Simulation summary

## orthorhombic Al2SiCN2 (Cmc2_1, no. 36)
DFT (r2SCAN) results
cell volume per atom: 10.4 Å^3/atom

## K5NiGe2O8 (P-1)
r²SCAN+U results
remark: the magnetic order is undecided
magnetization M: 0.06 μ_B/atom

## trigonal La3Cu2Br2 (P-3m1, no. 164)
DFT (r2SCAN) results
cell volume per atom: 27.1 Å^3/atom

## tetragonal TbBi2O4Br (P4/mmm, no. 123)
DFT (PBE) results
ΔEf: -1.97 eV/atom

## tetragonal CrNpO6 (P4_2/m, no. 84)
r²SCAN+U results
cell volume per atom: 17.4 Å^3/atom

## epsilon-TiH2 (I4/mmm, no. 139), compare: elements
DFT (PBEsol) results
volume calculated with the PBEsol functional: 6.96 Å^3/atom
E_f (PBEsol): -0.595 eV/atom
experiment: volume = 7.25 Å³/atom (diffraction), formation enthalpy = -144.3 kJ/mol (298.15 K)

## monoclinic AuAsSe (P2_1/c, no. 14)
r²SCAN+rVV10 results
magnetization M: 0.00 μ_B/atom

## schreibersite (Fe2NiP)
DFT (PBE) results
maximum atomic magnetic moment μ_max: 2.26 μB
Js: 1.10 T
magnitude of the spin polarization at the Fermi level: 30 %
ferromagnetic stabilization energy relative to the lowest competing magnetic order: 25 meV per magnetic atom

## rhombohedral PdTiF6 (R-3, no. 148)
hybrid DFT (HSE06) results
magnetization M: 0.00 μ_B/atom

## monoclinic Sr8Fe2P2S7 (C2/m, no. 12)
r²SCAN+rVV10 results
maximum atomic magnetic moment μ_max: 2.97 μB
Js: 0.00 T
magnitude of the spin polarization at the Fermi level: 0.0 %
ferromagnetic stabilization energy relative to the lowest competing magnetic order: -223 meV per magnetic atom

## rhombohedral PdSnF6 (R-3, no. 148)
DFT (r2SCAN) results
cell volume per atom: 14.1 Å^3/atom

## tetragonal GeP (I4mm)
r²SCAN+D4 results
ΔEf: 0.06 eV/atom
experiment: GeP (C2/m): formation enthalpy = -21 kJ/mol (298.15 K)